Simulation summary

| Crystal | Space group | Case | Functional | Remark | Result | expt. |
|---|---|---|---|---|---|---|
| YBr₃ | R3̄ | - | r2SCAN+D3(BJ) | - | a-axis lattice constant 7.087 Å; lattice parameter c 19.13 Å; theoretical density 3.934 g/cm3; mean NN distance 2.796 Å; mean Y–neighbor distance (6 nearest neighbors) 2.796 Å | a = 7.072, c = 19.15 Å (BiI3 type), density = 3.95 g/cm³ (FeCl3 type) |
| NaMgSb | F4̄3m | - | r²SCAN | - | a-axis lattice constant 6.934 Å; theoretical density 3.368 g/cm3; mean NN distance 3.003 Å | - |
| A-type Y2O3 | P-3m1 | - | r²SCAN | - | a-axis lattice constant 3.656 Å; lattice parameter c 5.848 Å; theoretical density 5.538 g/cm3; mean NN distance 2.271 Å; shortest bond length from Y to its first coordination sphere 2.197 Å; largest Y–ligand distance in the first coordination shell 2.565 Å | Y2O3 (bcc, Ia-3): density = 5.03 g/cm³ |
| PdCu₄ | I4/m | - | r²SCAN | - | a-axis lattice constant 5.763 Å; lattice parameter c 3.674 Å; theoretical density 9.814 g/cm3; mean NN distance 2.529 Å | - |
| kesterite-type Cu₂ZnSnSe₄ | - | (001)-plane biaxial strain: -2% | r²SCAN | - | a-axis lattice constant 5.585 Å; lattice parameter c 11.66 Å; theoretical density 5.726 g/cm3; mean NN distance 2.427 Å; shortest bond length from Cu to its first coordination sphere 2.398 Å; largest Cu–ligand distance in the first coordination shell 2.401 Å | unstrained Cu2ZnSnSe4 (I-4): a = 5.692, c = 11.344 Å (powder X-ray diffraction), density = 5.643 g/cm³ (calculated from measured lattice parameters) |
| TaRhNi₂ | P4/mmm | - | r²SCAN | - | a-axis lattice constant 3.693 Å; lattice parameter c 3.774 Å; theoretical density 12.94 g/cm3; mean NN distance 2.611 Å | - |
| LiLa₂RuO₆ | P2₁/c | - | HSE06 | not the ground state | a-axis lattice constant 5.525 Å; unit-cell parameter b 5.688 Å; lattice parameter c 9.560 Å; theoretical density 6.518 g/cm3; mean NN distance 2.046 Å; cell angle beta (conventional cell) 125.2 ° | a = 5.553, b = 5.601 Å (295 K, powder X-ray diffraction, on the paper's own axes) |
| CsBeBrCl₂ | Cc | +2.4% axial strain in the [100] direction | r²SCAN | - | a-axis lattice constant 7.602 Å; unit-cell parameter b 14.24 Å; lattice parameter c 5.911 Å; theoretical density 3.038 g/cm3; mean NN distance 2.350 Å; shortest bond length from Cs to its first coordination sphere 3.552 Å | - |
| Zr₄CN₃ | Pmmm | - | r²SCAN | - | a-axis lattice constant 3.267 Å; unit-cell parameter b 4.608 Å; lattice parameter c 6.544 Å; theoretical density 7.062 g/cm3; mean NN distance 2.296 Å | - |
| tetragonal Cu₂CdGeSe₄ | - | (001)-plane biaxial strain: -3.6% | r²SCAN | - | a-axis lattice constant 5.566 Å; lattice parameter c 11.61 Å; theoretical density 5.798 g/cm3; mean NN distance 2.420 Å; shortest bond length from Se to its first coordination sphere 2.390 Å; largest Se–ligand distance in the first coordination shell 2.621 Å | unstrained Cu2CdGeSe4 (stannite, I-42m): density = 5.707 g/cm³ (300 K, X-ray); unstrained Cu2CdGeSe4 (tetragonal stannite, I-42m): a = 5.748, c = 11.053 Å (diffraction) |
| Sc₃Pd₂Zn | P4/mmm | - | r²SCAN | - | a-axis lattice constant 3.330 Å; lattice parameter c 9.773 Å; theoretical density 6.330 g/cm3; mean NN distance 2.854 Å | - |
| PdAuAg | I4mm | - | r²SCAN | - | a-axis lattice constant 2.859 Å; lattice parameter c 12.09 Å; theoretical density 13.82 g/cm3; mean NN distance 2.826 Å | - |
| SrZnO₂ | P3₁21 | - | r²SCAN | - | a-axis lattice constant 5.681 Å; lattice parameter c 6.516 Å; theoretical density 5.060 g/cm3; mean NN distance 2.051 Å | - |
| CrB-type NbB | - | - | r²SCAN | - | a-axis lattice constant 3.297 Å; unit-cell parameter b 8.745 Å; lattice parameter c 3.168 Å; theoretical density 7.542 g/cm3; mean NN distance 2.147 Å | a = 3.296, b = 8.722, c = 3.165 Å (polycrystal, 295 K, powder X-ray diffraction, on the paper's own axes), density = 7.5 g/cm³ (theoretical (X-ray) density) |
| Cd2Hg3STe4 | Cm | - | r²SCAN | - | a-axis lattice constant 23.68 Å; unit-cell parameter b 4.559 Å; lattice parameter c 6.403 Å; theoretical density 6.830 g/cm3; mean NN distance 2.723 Å; cell angle beta (conventional cell) 105.6 ° | - |
| GeSi2 | P-3m1 | at 2 GPa | r²SCAN | - | a-axis lattice constant 3.868 Å; lattice parameter c 9.464 Å; theoretical density 3.488 g/cm3; mean NN distance 2.353 Å; shortest bond length from Ge to its first coordination sphere 2.374 Å; largest Ge–ligand distance in the first coordination shell 2.388 Å | - |